DFT results

[mBEEF] CoCu2In2 (space group P3m1), at 16 GPa: atomic volume = 14 A^3/atom
[r2SCAN] CsCaCO3F (space group P-6m2, no. 187): atomic volume = 16 A^3/atom; vs lab value: CsCaCO3F (P-62m): volume = 16.19 Å³/atom (293 K, diffraction)
[LDA] VMo5 (space group Cmmm, no. 65): atomic volume = 15 A^3/atom
[vdW-DF3-opt2] BaCu2Al (space group R-3m): atomic volume = 22 A^3/atom
[OFR2] HfTaNbIr (space group F-43m, no. 216): atomic volume = 17 A^3/atom
[r²SCAN+rVV10] Ta2O5 (space group Cmmm, no. 65), +3.6% biaxial strain in the (100) plane: atomic volume = 14 A^3/atom; vs lab value: unstrained Ta2O5 (Pmmm): volume = 12.73 Å³/atom (diffraction)
[PET-OMat-S+D3(BJ) (machine-learned potential)] half-Heusler NbFeBi (space group F-43m): atomic volume = 18 A^3/atom
[Stillinger-Weber (force field)] zinc-blende ZnS (space group F-43m, no. 216): atomic volume = 20 A^3/atom; vs lab value: volume = 19.09 Å³/atom (diffraction)
[Tersoff (force field)] wurtzite ZnO (space group P63mc), -2% biaxial strain in the (10-10) plane: atomic volume = 12 A^3/atom; vs lab value: unstrained ZnO (P63mc): volume = 11.90 Å³/atom (293 K, diffraction)
[PBEsol] CsAcSe2 (space group P63/mmc, no. 194), +0.8% biaxial strain in the (11-20) plane: atomic volume = 38 A^3/atom
[r2SCAN] Y2ScInN4 (space group Pmmm, no. 47), at 10 GPa: atomic volume = 13 A^3/atom
[PET-OMAD-S (machine-learned potential)] Ti6AlSn (space group P4/mmm): atomic volume = 17 A^3/atom